| Compound | Space group | Case | experiment | Theory | Remark | V/N [A^3/atom] |
|---|---|---|---|---|---|---|
| BaZrIn3Sn3 | P4mm | - | - | SevenNet-0 (machine-learned potential) | doubtful: it relaxed to a cell whose proportions differ from the given one's by over 8% | 27.7 |
| pyrochlore yttrium pyrogermanate | Fd-3m | +1.2% uniaxial deformation along [111] | unstrained Y2Ge2O7 (P41212): volume = 13.02 Å³/atom (diffraction) | PET-MAD-S 1.6 (machine-learned potential) | - | 11.1 |
| orthorhombic B4N3P | Pmm2 | +3.6% uniaxial deformation along [010] | - | GGA-PBEsol | - | 7.4 |
| trigonal InGa5As3P3 | P3m1 | - | - | WC | - | 22.6 |
| orthorhombic MgScYO4 | Aem2 | at p = 6 GPa | - | GGA-PBE | - | 11.6 |
| titanium nitride | - | at p = 6 GPa | TiN (Fm-3m) at ambient pressure: volume = 9.51 Å³/atom (diffraction) | LDA | - | 8.9 |
| tetragonal Sr2TiSnO6 | P4/mcc | - | - | GGA-PBEsol | - | 12.5 |
| hexagonal In6GeS | P-6m2 | at p = 1 GPa | - | GGA-PBE | - | 30.8 |
| trigonal ordered Cd0.5Hg0.5S | P3m1 | - | - | Stillinger-Weber (force field) | - | 25.0 |
| MgCrFeO4 | C2/c | - | - | PBE+U | - | 11.0 |
| Pd3Fe | Pmmn | - | - | MEAM (force field) | - | 14.3 |
| Li2AuGa | F-43m | - | volume = 14.81 Å³/atom (diffraction) | MS2 | - | 14.6 |